Simulation summary

Task: estimate the WC result for Cs3RbCl4 [Cmmm].
Answer: calculated minimum direct band gap 4.872 eV

Task: estimate the RS-DDH+SOC result for bismuth selenobromide [P6_3mc] ((0001) in-plane biaxial strain of +2.25%, no out-of-plane cell relaxation).
Answer: calculated minimum direct band gap 1.246 eV
Measurements on BiSeBr (Pnma) find a smallest direct gap of 1.54 eV (film, room-temperature photoluminescence peak).

Task: estimate the HSE result for wurtzite zinc oxide ((10-10) biaxial strain, ε = -2.25%).
Answer: calculated minimum direct band gap 2.516 eV
Experimentally, unstrained ZnO (wurtzite, P63mc) has a band gap of 3.4 eV (300 K).

Task: estimate the BLYP result for LiCd2GaO4 [I-42m].
Answer: calculated minimum direct band gap 1.058 eV

Q: What does HSE give for CsCl-type SrTe [Pm-3m]?
A: The calculated minimum direct band gap is 1.077 eV.
In the lab, SrTe (Fm-3m) shows a smallest direct gap of 3.6 eV (optical spectroscopy).

Q: What does HSE give for KAlS2 [I-42d] (same cell size and shape as KAlSe2)?
A: The calculated minimum direct band gap is 4.205 eV.

Task: estimate the GW (G0W0@PBE) result for ordered Ga0.25Al0.75N [R3m] ((0001) in-plane biaxial strain of +2%, no out-of-plane cell relaxation).
Answer: calculated minimum direct band gap 4.272 eV
Experimentally, Ga0.25Al0.75N (alloy, wurtzite, P63mc) has a band gap of 5.25 eV (film, 300 K, deep-UV photoluminescence).

Task: estimate the B3LYP result for antimony telluride [P-3m1].
Answer: calculated minimum direct band gap 1.143 eV